Simulation summary

compound	symmetry	system	theory	remark	result	measured
orthorhombic Cl1 Cs1 O3 (100) surface	Pmn2_1	thickness t = 16.4 Å	DFT (PBEsol)	doubtful: it includes the strain energy of another functional's geometry	surface energy per unit area 0.14 J/m2	-
PdAg2	C2/m	(100) surface, 6.9 Å film	DFT (PBE)	doubtful: it includes the strain energy of another functional's geometry	surface energy per unit area 1.01 J/m2	-
hexagonal diamond silicon	-	-	Tersoff (force field)	-	average volume per atom 20.0 Å³/atom	Si (Fd-3m): volume 20.02 Å³/atom (298 K, diffraction)
triclinic Bi2 Sb2 Se3 Te3	P-1	Te_{Bi}^{0} center, 30-atom cell, chemical potentials of the pure elements	MACE-MPA-0+D3(BJ) (machine-learned potential)	-	E_f 1.19 eV	-
monoclinic Ge7 Si5 Sn2	Cm	Al_{Si} center (site 3 of 5), site fraction 1/15	vdW-DF-cx	-	calculated highest occupied to lowest unoccupied eigenvalue gap 0.000 eV	-
rhombohedral Cd2 Se1 Te1 (11-20) surface	R3m	thickness t = 8.9 Å	DFT (PBEsol)	-	valence band maximum below the vacuum level 5.46 eV	-
Hf3Ti2CN4	R3m	-	MACE-MPA-0 (machine-learned potential)	-	incompressibility 269 GPa	-
Pt2Mo-type VNi2	Immm	(001) surface, 11.3 Å film	DFT (PBEsol)	-	surface energy per unit area 3.11 J/m2	-
PbSnSTe	R3m	-	DFT (PBEsol)	-	incompressibility 53 GPa	-
monoclinic Bi2 Ni3 Sn2 (001) surface	C2/m	thickness t = 15.6 Å	DFT (LDA)	-	surface energy per unit area 0.81 J/m2	-
monoclinic C1 N4 Si2	P2_1/m	-	HSE06@PBE	-	calculated direct band gap 3.960 eV	-
rhombohedral molybdenum diselenide	-	isolated sheet, 2 layers thick	rVV10	doubtful	E_vac − E_CBM 4.13 eV	-
tetragonal I2 K4 O1 (100) surface	I4/mmm	thickness t = 8.0 Å	DFT (PBE)	-	nearest-neighbor distance averaged over all atoms 2.896 Å; distance between the top and bottom atomic planes of the slab 5.707 Å; shortest interatomic distance d_min 2.583 Å	-
triclinic Br1 Mo1 Te4	P-1	Cl_{Te} center (site 3 of 4), site fraction 1/16	r²SCAN+rVV10	doubtful	total spin magnetic moment of the cell 1 Bohr magnetons	-
monoclinic Br4 Cl2 F6 Ti3	C2/m	-	PET-MAD-S 1.6+D3(BJ) (machine-learned potential)	doubtful: the cell and its end members may not have kept one structure	TiF2Cl2–TiF2Br2 mixing energy (Cmmm endmembers as reference) -1.580 meV atom⁻¹	-
rhombohedral Ba4 O12 Sn1 Ti3	R3m	-	rigid-ion Morse (force field)	doubtful	BaTiO3–BaSnO3 mixing energy (R3m endmembers as reference) -2.031 meV atom⁻¹	-
Zr3Ga2	P4/mbm	-	RPBE	doubtful: it includes the strain energy of another functional's geometry	E_form -0.50 eV per atom	-
Sn3Ge2SiN8	Pm	-	DFT (PBEsol)	-	unit-cell parameter a 8.235 Å; unit cell dimension b 3.209 Å; lattice parameter c 8.305 Å	-
hexagonal Hf1 Mo3 N6 Nb2	P-62m	-	revPBE	-	calculated band-gap energy 0.00 eV	-
cubic cadmium(II) oxide (CdO)	F-43m	Ag_{Cd} center, site fraction 1/16	PBEsol+D3	doubtful: it includes the strain energy of another functional's geometry	substitution energy E_sub 2.69 eV	-
kesterite copper zinc tin sulfide	-	Hg_{Zn} center, site fraction 1/4	DFT (PBE)	doubtful: it includes the strain energy of another functional's geometry	substitution energy E_sub 1.38 eV	-
TiSi	Cmmm	-	PET-OMat-S (machine-learned potential)	-	E_form -0.54 eV per atom	TiSi (Pnma): formation enthalpy -39.2 kcal/mol (298 K)
B2 TiRu	Pm-3m	-	DFT (PBEsol)	-	density of states within about 0.2 eV of the Fermi energy 0.263 states/eV per atom	-
orthorhombic Al1 Ga2 Sb3	Imm2	-	HSE06@PBE	-	calculated band-gap energy 0.79 eV	-